crystal & space group & system & experiment & method & remark & highest Γ-point phonon frequency [cm^-1] \\
\hline
AuNCO & Cmcm, #63 & - & - & rev-vdW-DF2 & without LO-TO splitting & 2176 \\
Mg₃PbTeSSe₂ & Cm, #8 & - & - & DFT (r2SCAN) & without LO-TO splitting & 323 \\
Zr₄N₄At₃Br & Fmm2, #42 & - & - & rVV10 & without LO-TO splitting & 724 \\
CdThNAs & R3̄m, #166 & ε_[112̄0] = -1.5%, uniaxial & - & hybrid DFT (HSE06) & without LO-TO splitting & 547 \\
ZrAu₄S₄ & I4̄2m, #121 & - & - & DFT (PBEsol) & without LO-TO splitting & 343 \\
IrAgRb₂Cl₆ & P3̄m1, #164 & - & - & PET-OMat-S (machine-learned potential) & without LO-TO splitting & 300 \\
HgCu₂GeSe₂Te₂ & Fmm2, #42 & biaxially strained by +0.8% in the (010) plane & - & DFT (PBEsol) & without LO-TO splitting & 234 \\
TlAuMg₄ & I422, #97 & - & - & PET-OMat-S (machine-learned potential) & without LO-TO splitting & 246 \\
Sn₂Ca & P3̄m1, #164 & ε_[112̄0] = +3%, uniaxial & - & DFT (PBEsol) & without LO-TO splitting & 161 \\
Ag₂Sr₄N & I4/mmm, #139 & - & - & DFT (PBEsol) & without LO-TO splitting & 277 \\
Y3As2Bi & P-3m1 & +1.6% biaxial strain in the (0001) plane & - & PET-OMat-S (machine-learned potential) & without LO-TO splitting & 181 \\
Rh₂TaB₄ & Immm, #71 & - & - & DFT (r2SCAN) & without LO-TO splitting & 747 \\
oxygen & P4₂/mnm, #136 & - & - & rVV10 & without LO-TO splitting & 1500 \\
GaAuSe₂ & C2, #5 & cell parameters taken from AuInSe₂ & - & DFT (PBEsol) & without LO-TO splitting & 213 \\
PdKRbBr₄ & Pmmm, #47 & under an applied pressure of 6 GPa & - & DFT (PBEsol) & without LO-TO splitting & 273 \\
Ta₂BaK₂O₇ & I4/mmm, #139 & - & - & DFT (PBEsol) & without LO-TO splitting & 801 \\
Al₃RhS₆ & R3̄, #148 & ε_[0001] = +1.6%, uniaxial & - & DFT (r2SCAN) & without LO-TO splitting & 395 \\
Na2Pd3O4 & Immm & -2% uniaxial strain along [001] & - & MACE-MPA-0 (machine-learned potential) & without LO-TO splitting & 520 \\
SnSrS₂ & Cm, #8 & - & - & PET-MAD-S 1.6 (machine-learned potential) & without LO-TO splitting & 213 \\
ordered LaAl₀.₂₅Ga₀.₇₅ & Cm, #8 & - & - & DFT (r2SCAN) & without LO-TO splitting & 271 \\
ThCr2Si2-type LaCo2P2 & I4/mmm & at 4 GPa & LaCo2P2 (I4/mmm) at ambient pressure: highest zone-centre phonon 347.6 cm⁻¹ (single crystal, Raman) & DFT (r2SCAN) & without LO-TO splitting & 388 \\
AgIn5 & P4/mmm & - & - & hybrid DFT (HSE06) & without LO-TO splitting & 109 \\
Ru₃Ni₂ & R3̄m, #166 & - & - & MACE-MPA-0 (machine-learned potential) & without LO-TO splitting & 201 \\
LiAu₄ & I4/mmm, #139 & - & - & PET-OMat-S (machine-learned potential) & without LO-TO splitting & 375 \\